DFT results

compound & space group & case & method & remark & result & experiment \\
\hline
RuNiGe$_{2}$ & P2$_{1}$, No. 4 & - & MACE-MPA-0 (machine-learned potential) & - & B$_{0}$ 141 GPa & - \\
Y5Co15C4 & P4/mmm & - & PBE & - & unit-cell edge length a 3.903 Å; c-axis lattice parameter 19.35 Å & - \\
PdAs2 & Pa-3 & - & PET-OMat-S (machine-learned potential) & - & mean atomic volume 19 Å3/atom & volume = 17.81 Å³/atom (diffraction) \\
WMoS$_{2}$Te$_{2}$ & P$\bar{6}$m2, No. 187 & - & r²SCAN+rVV10 & - & mean atomic volume 22 Å3/atom & - \\
LaMnSbO6 & P-31c & - & PBE+U & - & formation energy per atom -2.6 eV atom⁻¹ & - \\
germanium telluride & - & two-dimensional crystal, biaxial in-plane strain ε = +0.5% & PBEsol & - & average nearest-neighbour interatomic distance 2.695 Å; z$_{max}$ − z$_{min}$ of the atomic positions 3.022 Å; smallest first-neighbour distance of tellurium 2.695 Å; first-shell Te bond distance (max.) 3.129 Å & - \\
K$_{2}$PdC$_{2}$ & P$\bar{3}$m1, No. 164 & - & GW (G0W0 from PBE) & - & calculated smallest direct gap 2.054 eV & smallest direct gap = 2.55 eV (powder, diffuse reflectance) \\
tetragonal dimanganese antimonide & P4/nmm, No. 129 & +3% [001] uniaxial strain & r2SCAN & - & magnetic moment 0.0 μB per atom & unstrained Mn2Sb (Cu2Sb (C38) type, P4/nmm): saturation moment per atom = 0.624 μB (extrapolated to 0 K, magnetization) \\
cadmium diarsenide & I4$_{1}$22, No. 98 & ε$_{biax}$ = +3% in the (001) plane, all other strains zero & PBE0 & - & calculated VBM–CBM gap 1.6 eV & unstrained CdAs2 (I4122): band gap = 1.0 eV (approximate value, crystalline) \\
Li$_{2}$PCl$_{5}$ & I4/m, No. 87 & - & LDA & doubtful & m$_{e}$* 0.18 m₀ & - \\
TiNbMoN3 & P3m1 & - & PBEsol & - & mean atomic volume 10 Å3/atom & - \\
SbTaO$_{4}$ & Cmmm, No. 65 & - & PBE & doubtful: it includes the strain energy of another functional's geometry & formation energy per atom -2.0 eV atom⁻¹ & - \\
HfTaNi$_{6}$ & P$\bar{6}$m2, No. 187 & - & MACE-MPA-0 (machine-learned potential) & - & mean atomic volume 13 Å3/atom & - \\
ScIn$_{2}$GaO$_{6}$ & R3, No. 146 & biaxial ε$_{∥}$ = +1%, (0001) plane & PBE & - & hole effective mass (harmonic mean over directions) 1.796 m₀; elastic strain energy 2.293 meV/atom; ⟨σ$_{∥}$⟩ (tension positive) 3.218 GPa & - \\
SnGe2S3 & Cm & - & LDA & without LO-TO splitting & highest optical phonon frequency at Γ 234 cm-1 & - \\
WReS$_{2}$Te$_{2}$ & P3m1, No. 156 & - & PBE+D3(BJ) & - & calculated VBM–CBM gap 0.0 eV & - \\
AlBN2 & R3m & +2% biaxial strain in the (0001) plane & SevenNet-l3i5 (machine-learned potential) & - & mean atomic volume 9 Å3/atom & - \\
silica & P6$_{2}$22, No. 180 & - & LDA & - & formation energy per atom -3.1 eV atom⁻¹ & SiO2 (amorphous, glass): formation enthalpy = -903.49 kJ/mol \\
wurtzite zinc sulfide & P6$_{3}$mc, No. 186 & +3% [1$\bar{1}$00] uniaxial strain & HSE06@PBE & - & calculated VBM–CBM gap 3.1 eV & unstrained ZnS (2H, P63mc): band gap = 3.91 eV (2 K, gap at Gamma) \\
indium phosphide & - & - & PBE+D3 & - & mean atomic volume 26 Å3/atom & volume = 25.41 Å³/atom (diffraction) \\
PdCo$_{3}$ & P$\bar{6}$m2, No. 187 & - & MACE-MPA-0 (machine-learned potential) & without LO-TO splitting & highest optical phonon frequency at Γ 245 cm-1 & - \\
AgAuS & Cmcm, No. 63 & - & MACE-MPA-0+D3(BJ) (machine-learned potential) & - & formation energy per atom 0.0 eV atom⁻¹ & - \\
ZrPtSi$_{2}$ & Pmn2$_{1}$, No. 31 & biaxial ε$_{∥}$ = +2.4%, (001) plane & PBEsol & - & electronic density of states near the Fermi level (within about 0.2 eV) 0.298 states/eV per atom; elastic strain energy 15.72 meV/atom; ⟨σ$_{∥}$⟩ (tension positive) 6.537 GPa & - \\
ordered Sn$_{0.25}$Si$_{0.75}$O$_{2}$ & C2, No. 5 & - & HSE06@PBE & - & calculated VBM–CBM gap 5.3 eV & - \\
Li4FeNi3O8 & R-3m & - & PBE+U & - & magnetic moment 0.5 μB per atom & - \\
Pb3GeSn2 & P3m1 & at 2 GPa & WC & - & electronic density of states near the Fermi level (within about 0.2 eV) 0.175 states/eV per atom & - \\
BaSrZrSnO$_{6}$ & F$\bar{4}$3m, No. 216 & - & SevenNet-l3i5+D3(BJ) (machine-learned potential) & - & mean atomic volume 14 Å3/atom & - \\
Cs2CuInI6 & Fm-3m & at 4 GPa & PBE & - & unit-cell edge length a 11.24 Å; ρ 5.633 g/cc; average nearest-neighbour interatomic distance 2.990 Å; smallest first-neighbour distance of copper 2.721 Å; first-shell Cu bond distance (max.) 2.721 Å; relative change in volume ΔV/V$_{0}$ -13.12 % & - \\
K$_{3}$NaS$_{2}$O$_{8}$ & P$\bar{3}$m1, No. 164 & biaxial ε$_{∥}$ = +2.4%, (10$\bar{1}$0) plane & optB88-vdW & - & calculated smallest direct gap 5.295 eV & - \\
α′-Ag$_{3}$In & Pm$\bar{3}$m, No. 221 & - & LDA & - & electronic density of states near the Fermi level (within about 0.2 eV) 0.292 states/eV per atom & - \\
Mg$_{3}$Hg$_{3}$S$_{5}$Se & P3m1, No. 156 & - & PET-OMAD-S (machine-learned potential) & - & formation energy per atom -0.7 eV atom⁻¹ & - \\
ordered Hg$_{0.5}$Zn$_{0.5}$Se & P3m1, No. 156 & ε$_{biax}$ = +1.6% in the (10$\bar{1}$0) plane, all other strains zero & LDA & - & elastic strain energy 5.471 meV/atom; ⟨σ$_{∥}$⟩ (tension positive) 2.136 GPa & - \\